Simulation summary

gamma-Sr2GeSe4, (001)-plane biaxial strain: -0.75%
functional: PBEsol
cell volume per atom: 27.9 A^3/atom
measured: unstrained Sr2GeSe4 (Ama2): volume 28.70 Å³/atom (diffraction)

ordered Sc2HfAl0.5In0.5C (I4/mmm)
functional: PBEsol
bulk modulus: 122 GPa

NaIr3B (P6/mmm)
functional: r²SCAN+SOC
DOS near EF (about ±0.2 eV): 0.805 states/eV per atom

Cd3Pt6CoNi2 (C2/m)
functional: PBEsol
ρ: 15.75 g/cm³
average nearest-neighbor distance: 2.719 Å
lattice parameter along the a axis: 7.907 Å
unit-cell parameter b: 7.581 Å
c-axis length: 6.234 Å
∠(a, c) of the conventional cell: 108.1 deg

HgSnSe (P3m1)
functional: r²SCAN+SOC
cell volume per atom: 28.2 A^3/atom

La4Ga2N (I4/mmm)
functional: vdW-DF2
remark: doubtful: it relaxed to a cell whose proportions differ from the given one's by over 8%
DOS near EF (about ±0.2 eV): 0.801 states/eV per atom

RuRhInSn (F-43m)
functional: r²SCAN+rVV10
cell volume per atom: 16.4 A^3/atom

MgZrCuAg (F-43m)
functional: PBEsol
formation energy from the elements: -0.15 eV per atom

AgAlO2 (P63/mmc)
functional: GAM
remark: without LO-TO splitting
top zone-centre optical mode: 733 cm-1
measured: AgAlO2 (3-layer polytype, R-3m): highest zone-centre phonon 711 cm⁻¹ (powder, Raman)

PbCd5Se6 (C2/m)
functional: HSE03
calculated smallest valence-to-conduction band gap at the same k-point: 1.284 eV

ordered MgZn0.5Cd0.5PtO4 (Imm2), +1% strain along the [010] axis, no transverse cell relaxation
functional: HLE17
calculated energy band gap: 1.55 eV

BaAl2Ge2 (I4/mmm)
functional: WC
DOS near EF (about ±0.2 eV): 0.228 states/eV per atom

BaAu2P4 (Fddd)
functional: HISS
remark: without LO-TO splitting
top zone-centre optical mode: 494 cm-1

MgTi2Ir3 (P4/mmm)
functional: r²SCAN
DOS near EF (about ±0.2 eV): 0.521 states/eV per atom
free-carrier plasma energy averaged over all directions: 4.769 eV
ωp (basal plane): 3.600 eV
Drude plasma energy ħω_p along the c axis: 6.505 eV
product of resistivity and electron mean free path, averaged over directions: 12.35 10⁻¹⁶ Ω m²
resistivity–mean free path product in the basal plane: 24.52 10⁻¹⁶ Ω m²

La2AuNi2 (Immm)
functional: PBEsol
remark: without LO-TO splitting
top zone-centre optical mode: 160 cm-1

ordered In0.25Ga0.75As0.5Sb0.5 (R3m), (11-20)-plane biaxial strain: +3%
functional: PBEsol
frequency of the lowest Γ-point optical mode (negative values denote imaginary frequencies): 32.15 cm-1

Cs2RbRhCl6 (Fm-3m), shear strain of +4.5% between the [110] and [001] directions
functional: PBEsol
strain energy per atom: 0.582 meV/atom
shear component of the stress tensor: 0.132 GPa

W4S6TeSe (Cm)
functional: r²SCAN+rVV10
mh* (harmonic average over directions): 0.836 m₀

Ir2Pd3 (C2/m)
functional: PET-MAD-S 1.6 (machine-learned potential)
cell volume per atom: 14.6 A^3/atom

ordered SbNTe0.5Se0.5 (P-1)
functional: HSE06+D3(BJ)
remark: doubtful: the cell isn't fully relaxed
mh* (harmonic average over directions): 0.253 m₀
Hill shear modulus: 5.73 GPa
Hill Young's modulus EH: 14.11 GPa
frequency of the highest optical mode at Γ in the computed cell: 2461 cm-1
mixing enthalpy with respect to P21/c SbNTe and P21/c SbNSe: 2.476 meV/atom
isotropic Poisson ratio (VRH): 0.232

ordered Ge2.5Sn1.5C3 (Cm)
functional: PET-MAD-S 1.6 (machine-learned potential)
Hill shear modulus: 38.32 GPa
Hill Young's modulus EH: 96.15 GPa
isotropic Poisson ratio (VRH): 0.255
isotropic aggregate VP: 4.471 km/s
polycrystalline shear wave velocity: 2.565 km/s
elastic-constant Debye temperature TD: 335.8 K

SrIrCuZn (R3m)
functional: PBEsol+SOC
DOS near EF (about ±0.2 eV): 0.446 states/eV per atom
avg. Fermi velocity vF: 4.467 10⁵ m/s

NiCu3 (Pm-3m), at the lattice parameters of NiPt3
functional: MN15-L
remark: doubtful
DOS near EF (about ±0.2 eV): 0.601 states/eV per atom
avg. Fermi velocity vF: 3.778 10⁵ m/s

Mg2GeSiAs4 (I-4)
functional: HSE06
calculated smallest valence-to-conduction band gap at the same k-point: 1.908 eV